Compound & Space group & experimental value & Method & Cell volume per atom [Å3/atom] \\
\hline
triclinic Re$_3$BeAlSi$_4$ (rhenium beryllium aluminum silicide) & P1, No. 1 & - & DFT-r2SCAN & 12.7 \\
hexagonal La$_2$Re$_2$I (lanthanum rhenium iodide) & P6$_3$/mmc, No. 194 & - & r2SCAN+rVV10 & 28.5 \\
cubic Rb$_2$KFeF$_6$ & - & volume 17.44 Å³/atom (293 K, diffraction) & r2SCAN+U & 17.5 \\
monoclinic Cs$_2$S$_2$O$_5$ & P2$_1$/m, No. 11 & - & r2SCAN+rVV10 & 19.6 \\
monoclinic Rb$_2$Ge$_2$O$_5$ & C2/c, No. 15 & - & r2SCAN+rVV10 & 17.5 \\
tetragonal LiIr$_2$Sb (lithium iridium antimonide) & I4/mmm, No. 139 & - & DFT-r2SCAN & 14.7 \\
monoclinic ZrOF$_2$·6H$_2$O & P2/m, No. 10 & - & r2SCAN+rVV10 & 9.1 \\
tetragonal intermetallic LuPt$_2$Au & I$\bar{4}$m2, No. 119 & - & DFT-r2SCAN & 17.4 \\
tetragonal intermetallic NbIn & P4/nmm, No. 129 & - & DFT-r2SCAN & 20.2 \\
Rb3AuSn4 & Pmmn & - & DFT-r2SCAN & 39.8 \\
tetragonal Ir$_4$SnB$_2$ (iridium tin boride) & I4/mcm, No. 140 & - & DFT-r2SCAN & 14.2 \\
tetragonal ThNiSi (thorium nickel silicide) & I4$_1$md, No. 109 & - & DFT-r2SCAN & 19.4 \\